First-principles data

zirconium(IV) chloride (P2/c) by PBE+D3(BJ) => mass density 2.809 g cm⁻³, avg. NN distance rNN 2.395 Å, unit-cell parameter a 6.324 Å, unit cell dimension b 7.407 Å, c lattice constant 6.208 Å, conventional unit-cell parameter β 108.6 degrees [experimental value: density 2.803 g/cm³ (monoclinic, 288 K), a = 6.361, b = 7.407, c = 6.256 Å (X-ray diffraction, on the paper's own axes)]
KAgBr3 (R3c) by DFT-PBE => unit-cell parameter a 7.679 Å, c lattice constant 18.26 Å, mass density 4.130 g cm⁻³, avg. NN distance rNN 2.861 Å
bismuth scandium oxide (P4mm), at p = 5 GPa by DFT-PBEsol => H − H(R3c) 108.7 meV atom⁻¹
Re3Mn3In2C2 (Pmmm) by PET-OMat-S (machine-learned potential) (remark: not the ground state) => formation energy per atom 0.17 eV/atom
As2Sb2SeTe5 (Pm) by SevenNet-0+D3(BJ) (machine-learned potential) => volume 28.5 A^3/atom
Cd6SSe5 (Cm) by DFT (LDA) => formation energy per atom -0.55 eV/atom
Pb2VO4 (P42/mbc) by DFT-r2SCAN => net spin moment 0.14 μB per atom
SiSn (Fm-3m) by revTPSS (remark: doubtful: it includes the strain energy of another functional's geometry) => energy relative to the P-3m1 phase 11.72 meV atom⁻¹
Hf2Mo3N5 (I4/mmm) by MACE-MPA-0 (machine-learned potential) => bulk modulus B 293 GPa
zirconium(IV) telluride (P-3m1), using the RhTe2 cell parameters by PBE+D3(BJ) => near-Fermi-level density of states (DOS, window half-width ≈ 0.2 eV) 0.419 states/eV per atom, average electron speed at the Fermi level 4.613 10⁵ m/s
cubic perovskite CsCaBr3 (Pm-3m) by r²SCAN+D3(BJ) => volume 36.5 A^3/atom
Ti3V3GeSi2 (P-6) by DFT-PBEsol => mass density 5.489 g cm⁻³, avg. NN distance rNN 2.494 Å, unit-cell parameter a 6.672 Å, c lattice constant 3.336 Å, mean bond length between the V site and its 12 nearest neighbours 2.743 Å